First-principles data

Ho5PS4 (I4/m, tetragonal) by r2SCAN → V/N 21 Å^3/atom
Bi3ScS6 (R-3, rhombohedral) by r²SCAN+rVV10 → V/N 26 Å^3/atom
ZrMo2O8 (Pmn21, orthorhombic) by r²SCANh → V/N 18 Å^3/atom; vs measured: volume = 17.87 Å³/atom (diffraction)
AsTeSe (P21/c, monoclinic) by HSE06+D3 → V/N 26 Å^3/atom
CuCo4InS8 (F-43m, cubic) by r2SCAN → V/N 16 Å^3/atom
Mg3MnTe4 (P-43m, cubic) by r2SCAN → V/N 33 Å^3/atom
HfNi2Si3 (I4/mmm) by r2SCAN → V/N 14 Å^3/atom
La5AuIn2 (Pbam) by r2SCAN → V/N 32 Å^3/atom
SnO (Pmn21, orthorhombic) by r²SCAN+rVV10 → V/N 19 Å^3/atom; vs measured: SnO (P4/nmm): volume = 17.46 Å³/atom (diffraction)
KCoO2 (P4/nmm) by r2SCAN → V/N 14 Å^3/atom; vs measured: volume = 14.36 Å³/atom (diffraction)
NbP (I41md) by r2SCAN → V/N 16 Å^3/atom
Sr3Zr2O7 (Cmcm, orthorhombic) by r2SCAN → V/N 15 Å^3/atom
Sr3(SH)4S (C2) by r²SCAN+rVV10 → V/N 24 Å^3/atom
Ti4N (C2/m, monoclinic) by r2SCAN → V/N 14 Å^3/atom
ordered ZnTe0.8S0.2 (Imm2, orthorhombic) by r²SCAN+rVV10 → V/N 26 Å^3/atom
Ag4TeSe2 (P1, triclinic) by r2SCAN → V/N 23 Å^3/atom
Sb3AsTe6 (R3m, rhombohedral) by r²SCAN+D4 → V/N 32 Å^3/atom
Sb2TeSe2 (R3m, rhombohedral) by r²SCAN+rVV10 → V/N 29 Å^3/atom; vs measured: volume = 28.79 Å³/atom (diffraction)
MgCd3Se4 (P-43m) by r2SCAN → V/N 28 Å^3/atom
Sc5Ga2O2 (Imma, orthorhombic) by r2SCAN → V/N 18 Å^3/atom
LaFe3(BO3)4 (R32, rhombohedral) by r²SCAN+U → V/N 10 Å^3/atom; vs measured: volume = 10.09 Å³/atom (diffraction)
Y4Sb3 (I-43d) by r²SCAN+rVV10 → V/N 28 Å^3/atom; vs measured: volume = 26.47 Å³/atom (diffraction)
Al2SbP (I-42d) by r²SCANh → V/N 24 Å^3/atom
CeCuAl4 (Cmcm, orthorhombic) by r2SCAN → V/N 18 Å^3/atom
K2NdAs5O15 (Cc, monoclinic) by r2SCAN → V/N 16 Å^3/atom
Sr2IrO4 (I41/acd) by r2SCAN → V/N 14 Å^3/atom; vs measured: volume = 13.89 Å³/atom (diffraction)
Tl2SnTeSe4 (I4/mcm) by r²SCAN+rVV10 → V/N 29 Å^3/atom
YPdSn (Pnma, orthorhombic) by r2SCAN → V/N 22 Å^3/atom
Zr5SiSb3 (P63/mcm, hexagonal) by r2SCAN → V/N 21 Å^3/atom
PbCuAsO4 (P-1, triclinic) by HSEsol → V/N 15 Å^3/atom
BaAu2Se2 (I41/amd, tetragonal) by HSE06 → V/N 30 Å^3/atom
Pr2Ti2O5S2 (I4/mmm) by r²SCANh → V/N 16 Å^3/atom